{"formula": "Ba₂MgInZn₂Ga₄", "sg": "C222", "case": "-0.5% biaxial strain parallel to (001)", "xc": "r2SCAN", "remark": "without LO-TO splitting", "highest phonon wavenumber at q = 0 (without LO–TO splitting) [cm^-1]": 244}
{"formula": "GeSb₂S₂Te₂", "sg": "R3m", "xc": "vdW-DF3-opt1", "remark": "without LO-TO splitting", "highest phonon wavenumber at q = 0 (without LO–TO splitting) [cm^-1]": 240}
{"formula": "MgGeO₃ ilmenite", "case": "ε_[0001] = -0.5%, uniaxial", "xc": "PBEsol", "remark": "without LO-TO splitting", "highest phonon wavenumber at q = 0 (without LO–TO splitting) [cm^-1]": 690, "expt.": "unstrained MgGeO3 (R-3): highest zone-centre phonon 719 cm⁻¹ (powder, 293 K, Raman spectroscopy)"}
{"formula": "Ta₅TiC₃", "sg": "P3m1", "xc": "PBEsol", "remark": "without LO-TO splitting", "highest phonon wavenumber at q = 0 (without LO–TO splitting) [cm^-1]": 671}
{"formula": "Al₂PNbO₈", "sg": "Cmmm", "xc": "SevenNet-l3i5 (machine-learned potential)", "remark": "without LO-TO splitting", "highest phonon wavenumber at q = 0 (without LO–TO splitting) [cm^-1]": 885}
{"formula": "ordered Cd₀.₇₅Hg₀.₂₅S₀.₅Te₀.₅", "sg": "R3m", "xc": "r2SCAN", "remark": "without LO-TO splitting", "highest phonon wavenumber at q = 0 (without LO–TO splitting) [cm^-1]": 274}
{"formula": "KAgC₂", "sg": "P4/mmm", "case": "-2.25% biaxial strain parallel to (110)", "xc": "HISS", "remark": "without LO-TO splitting", "highest phonon wavenumber at q = 0 (without LO–TO splitting) [cm^-1]": 2175, "expt.": "unstrained KAgC2 (P4/mmm): highest zone-centre phonon 1963 cm⁻¹ (Raman)"}
{"formula": "Ag₂ZnCl₄", "sg": "I4̄2m", "xc": "r2SCAN", "remark": "without LO-TO splitting", "highest phonon wavenumber at q = 0 (without LO–TO splitting) [cm^-1]": 286}
{"formula": "CaBiN", "sg": "Pmmn", "xc": "PBEsol", "remark": "without LO-TO splitting", "highest phonon wavenumber at q = 0 (without LO–TO splitting) [cm^-1]": 509}
{"formula": "LaLuV₂O₈", "sg": "I4̄m2", "case": "fixed LuInV₂O₈ cell", "xc": "r2SCAN", "remark": "without LO-TO splitting", "highest phonon wavenumber at q = 0 (without LO–TO splitting) [cm^-1]": 1010}
{"formula": "AlB2-type ZrB₂", "case": "shear strain of +6.75% between the [112̄0] and [11̄00] directions", "xc": "HSE12+SOC", "remark": "without LO-TO splitting", "highest phonon wavenumber at q = 0 (without LO–TO splitting) [cm^-1]": 902}
{"formula": "PdGe", "sg": "P213", "case": "at 15 GPa", "xc": "r2SCAN", "remark": "without LO-TO splitting", "highest phonon wavenumber at q = 0 (without LO–TO splitting) [cm^-1]": 217}
{"formula": "BaCaZnBi₂", "sg": "Cmc2₁", "case": "+1.5% biaxial strain parallel to (001)", "xc": "vdW-DF3-opt2", "remark": "without LO-TO splitting", "highest phonon wavenumber at q = 0 (without LO–TO splitting) [cm^-1]": 213}
{"formula": "2H-NbS2", "sg": "P63/mmc", "case": "-1.2% biaxial strain in the (0001) plane", "xc": "rVV10", "remark": "without LO-TO splitting", "highest phonon wavenumber at q = 0 (without LO–TO splitting) [cm^-1]": 396, "expt.": "unstrained NbS2 (3-layer polytype, R3m): highest zone-centre phonon 450 cm⁻¹ (Raman spectroscopy)"}
{"formula": "Pd₄Au₃Al", "sg": "I4/mmm", "xc": "HSE06", "remark": "without LO-TO splitting", "highest phonon wavenumber at q = 0 (without LO–TO splitting) [cm^-1]": 221}
{"formula": "InGeTe₂", "sg": "R3̄m", "xc": "PET-OMat-S (machine-learned potential)", "remark": "without LO-TO splitting", "highest phonon wavenumber at q = 0 (without LO–TO splitting) [cm^-1]": 154}
{"formula": "Hf₂TiAg", "sg": "P4/mmm", "xc": "PET-MAD-S 1.6 (machine-learned potential)", "remark": "without LO-TO splitting", "highest phonon wavenumber at q = 0 (without LO–TO splitting) [cm^-1]": 215}
{"formula": "CsOsF6", "sg": "R-3", "xc": "HSE06", "remark": "without LO-TO splitting", "highest phonon wavenumber at q = 0 (without LO–TO splitting) [cm^-1]": 692}
{"formula": "MoGeP", "sg": "P4/nmm", "xc": "PBEsol", "remark": "without LO-TO splitting", "highest phonon wavenumber at q = 0 (without LO–TO splitting) [cm^-1]": 347}
{"formula": "BaCu₂As₂", "sg": "P4/nmm", "case": "fixed BaCu₂Sb₂ cell", "xc": "PET-OMat-S (machine-learned potential)", "remark": "without LO-TO splitting", "highest phonon wavenumber at q = 0 (without LO–TO splitting) [cm^-1]": 148}
{"formula": "Co2HfGa", "sg": "P4/mmm", "case": "-1.5% biaxial strain in the (001) plane", "xc": "r2SCAN", "remark": "without LO-TO splitting", "highest phonon wavenumber at q = 0 (without LO–TO splitting) [cm^-1]": 251}
{"formula": "ordered Al₂Sn₀.₅Si₀.₅Te", "sg": "I4̄", "xc": "PET-OMat-S (machine-learned potential)", "remark": "without LO-TO splitting", "highest phonon wavenumber at q = 0 (without LO–TO splitting) [cm^-1]": 416}
{"formula": "ordered AgBTe₀.₅SSe₀.₅", "sg": "C2", "case": "+3.6% biaxial strain parallel to (001)", "xc": "PBEsol", "remark": "without LO-TO splitting", "highest phonon wavenumber at q = 0 (without LO–TO splitting) [cm^-1]": 625}
{"formula": "HfTi₂Sn", "sg": "Pmmm", "xc": "PET-MAD-S 1.6 (machine-learned potential)", "remark": "without LO-TO splitting", "highest phonon wavenumber at q = 0 (without LO–TO splitting) [cm^-1]": 220}
{"formula": "ordered Ge₀.₁Sn₀.₉", "sg": "R3m", "xc": "r2SCAN", "remark": "without LO-TO splitting", "highest phonon wavenumber at q = 0 (without LO–TO splitting) [cm^-1]": 216}
{"formula": "Ni2CuGa", "sg": "P4/mmm", "xc": "HSE06", "remark": "without LO-TO splitting", "highest phonon wavenumber at q = 0 (without LO–TO splitting) [cm^-1]": 270}
{"formula": "YTaN2O", "sg": "Ima2", "xc": "SevenNet-0 (machine-learned potential)", "remark": "without LO-TO splitting", "highest phonon wavenumber at q = 0 (without LO–TO splitting) [cm^-1]": 761}
{"formula": "NbRu₄Mo", "sg": "P6̄m2", "xc": "PET-OMat-S (machine-learned potential)", "remark": "without LO-TO splitting", "highest phonon wavenumber at q = 0 (without LO–TO splitting) [cm^-1]": 243}
{"formula": "Hf₃W₂", "sg": "R3̄m", "xc": "PET-OMAD-S (machine-learned potential)", "remark": "without LO-TO splitting", "highest phonon wavenumber at q = 0 (without LO–TO splitting) [cm^-1]": 173}
{"formula": "ceria (CeO₂)", "case": "(111) biaxial strain, ε_∥ = +1.5%, ε_⊥ = 0", "xc": "r2SCAN", "remark": "without LO-TO splitting", "highest phonon wavenumber at q = 0 (without LO–TO splitting) [cm^-1]": 415, "expt.": "unstrained CeO2 (cubic fluorite, Fm-3m): highest zone-centre phonon 462 cm⁻¹ (powder, Raman spectroscopy)"}
{"formula": "W2Co3Al", "sg": "Cmmm", "case": "-1.2% biaxial strain in the (001) plane", "xc": "PBEsol", "remark": "without LO-TO splitting", "highest phonon wavenumber at q = 0 (without LO–TO splitting) [cm^-1]": 447}
{"formula": "ScB₄N₅", "sg": "I4̄m2", "xc": "PBEsol", "remark": "without LO-TO splitting", "highest phonon wavenumber at q = 0 (without LO–TO splitting) [cm^-1]": 1112}